Computed values

We ran PET-OMat-S (machine-learned potential) on brizziite (sodium antimonate) ((0001) biaxial strain, ε = -0.5%) and found that its atomic volume is 13.5 Å^3/atom. Experimentally, unstrained NaSbO3 (R-3) has a volume of 12.92 Å³/atom (diffraction).

We ran PET-OMat-S (machine-learned potential) on In$_{3}$AlNSb$_{3}$ (Pmm2) ((001) biaxial strain, ε = -1%) and found that its ΔE vs. the undeformed cell is 1.095 meV per atom and its avg. in-plane stress (+ = tension) is -0.596 GPa.

When CdI2-type magnesium bromide is calculated with PBE+D3, the atomic volume is 27.0 Å^3/atom.

When FeCdIn$_{8}$ (C222) is calculated with DFT-PBEsol, the atomic volume is 24.1 Å^3/atom.

We ran HSE06@PBE on Sr2LaRuO6 (R-3) (remark: not the ground state) and found that its maximum local spin moment is 2.008 μB.

When CuPt-type In$_{0.5}$Ga$_{0.5}$As (ε$_{biax}$ = +2% in the (0001) plane, all other strains zero) is calculated with DFT-PBE, the ΔE vs. the undeformed cell is 8.266 meV per atom and the avg. in-plane stress (+ = tension) is 2.342 GPa.

When a freestanding sheet of bismuth telluride iodide (isotropic in-plane strain of +0.75%) is calculated with DFT-PBE, the lowest zone-centre optic mode frequency (negative when imaginary) is 58.84 cm^-1.

We ran HSE06@PBE on Na$_{2}$PtH$_{6}$ (Fm-3m) ((001) biaxial strain, ε = +1%) and found that its calculated minimum direct energy gap is 5.275 eV.

We ran DFT-r2SCAN on ordered Ge$_{0.5}$Si$_{0.5}$O$_{2}$ (P2$_{1}$) and found that its conduction-band effective mass is 0.55 m_0.

We ran DFT-PBEsol on HfTi$_{2}$N$_{3}$ (P-3m1) ((11-20) biaxial strain, ε = -0.8%) and found that its atomic volume is 9.9 Å^3/atom.

When TaVMoC$_{3}$ (P3m1) is calculated with DFT-PBE, the atomic volume is 10.3 Å^3/atom.

When SnPbSi$_{14}$ (P-42m) is calculated with GFN1-xTB (tight binding), the polycrystalline shear modulus in the Voigt-Reuss-Hill approximation is 36.29 GPa, the Hill-averaged Young's modulus is 94.29 GPa, the elastic constant C$_{11}$ is 114.3 GPa, the elastic constant C$_{12}$ is 60.25 GPa, the elastic constant C$_{13}$ is 60.10 GPa and the elastic constant C$_{33}$ is 114.7 GPa.

When wurtzite AlN (P63mc) is calculated with DFT-PBEsol, the conduction-band effective mass is 0.30 m_0.

We ran DFT-PBE on dicesium trisulfide (Cmc2$_{1}$) and found that its atomic volume is 36.9 Å^3/atom. In experiments on it, the volume is 34.21 Å³/atom (diffraction).

When ordered Hf$_{0.5}$Ti$_{0.5}$MoC$_{2}$ (C2/m) (ε_[010] = -1%, uniaxial) is calculated with PET-MAD-S 1.6 (machine-learned potential), the atomic volume is 10.7 Å^3/atom.

When defect chalcopyrite zinc gallium selenide (I-4) is calculated with PW91, the heat of formation is -0.68 eV per atom.

We ran DFT-PBEsol on LiNbO3-type manganese(II) titanate (ε$_{biax}$ = -2.25% in the (0001) plane, all other strains zero) and found that its maximum local spin moment is 3.908 μB, its ΔE vs. the undeformed cell is 15.13 meV per atom and its avg. in-plane stress (+ = tension) is -9.986 GPa. Measurements on unstrained MnTiO3 (R3c) find an ordered moment of 3.9 μB (for Mn, 2 K, neutron diffraction).

When Mg6WSeO12 (R-3) is calculated with DFT-r2SCAN, the calculated minimum direct energy gap is 3.733 eV.

When ordered Sn$_{0.25}$Ge$_{0.25}$Si$_{0.5}$O$_{2}$ (Pm) is calculated with rigid-ion Morse (force field), the atomic volume is 9.5 Å^3/atom.

We ran rev-vdW-DF2 on cinnabar mercuric telluride (under 1 GPa pressure) and found that its atomic volume is 31.0 Å^3/atom. Measurements on HgTe (F-43m) at ambient pressure find a volume of 34.01 Å³/atom (diffraction).

When ordered Ge$_{0.625}$Si$_{0.375}$ (P3m1) (ε_[1-100] = +3.6%, uniaxial) is calculated with GFN1-xTB (tight binding) (remark: without LO-TO splitting), the highest Γ-point phonon frequency is 413 cm^-1.

We ran DFT (LDA) on In$_{2}$GaAs$_{3}$ (I-4m2) and found that its lowest zone-centre optic mode frequency (negative when imaginary) is 49.46 cm^-1.

We ran MACE-MPA-0 (machine-learned potential) on ordered Si$_{0.5}$Sn$_{0.5}$ (P-6m2) and found that its atomic volume is 27.6 Å^3/atom.

We ran MACE-MPA-0 (machine-learned potential) on CdIn$_{2}$SnO$_{6}$ (P-6m2) (remark: without LO-TO splitting) and found that its highest Γ-point phonon frequency is 600 cm^-1.

When AlB$_{7}$P$_{8}$ (P-6m2) (under 3 GPa pressure) is calculated with PET-MAD-S 1.6+D3(BJ) (machine-learned potential), the atomic volume is 15.4 Å^3/atom.

We ran DFT-PBEsol on LiMoSO (R3m) (under 15 GPa pressure) and found that its volumetric strain is -10.67 %.

When a freestanding sheet of InBiSTe$_{2}$ is calculated with PET-OMAD-S (machine-learned potential) (remark: without LO-TO splitting), the highest Γ-point phonon frequency is 221 cm^-1.

We ran BLYP+D3(BJ) on sodium nitrite (Imm2) (+1.6% [001] uniaxial strain, lateral dimensions fixed) (remark: without LO-TO splitting) and found that its highest Γ-point phonon frequency is 1260 cm^-1. Experimentally, unstrained NaNO2 (Imm2) has a highest zone-centre phonon of 1327 cm⁻¹ (powder, Raman).

We ran DFT-PBE on thallium(I) chloride (Fm-3m) (ε_[001] = +1.5%, uniaxial) and found that its density is 5.691 g/cm^3, its average nearest-neighbour interatomic distance is 3.251 Å, its shortest Tl nearest-neighbour distance is 3.251 Å, its maximum distance from Tl to its first-shell neighbors is 3.309 Å and its mean strain normal to the load axis is -0.279 %. Measurements on unstrained TlCl (NaCl structure, Fm-3m) find a density of 6.37 g/cm³.

When lithium ditungstate (P-1) is calculated with DFT (LDA), the calculated minimum direct energy gap is 3.594 eV. In the lab, it shows an optical gap of 4.03 eV (powder, absorption onset in UV-Vis diffuse reflectance).

When BiTeF (P6$_{3}$mc) is calculated with PBE+D3(BJ), the average electronic part of the relative permittivity is 9.746, the zero-frequency electronic refractive index (directional average) is 3.122 and the lowest zone-centre optic mode frequency (negative when imaginary) is 10.46 cm^-1.

When ZrN (P63/mmc) is calculated with DFT-PBE, the atomic volume is 12.1 Å^3/atom. Experimentally, ZrN (Fm-3m) has a volume of 11.99 Å³/atom (diffraction).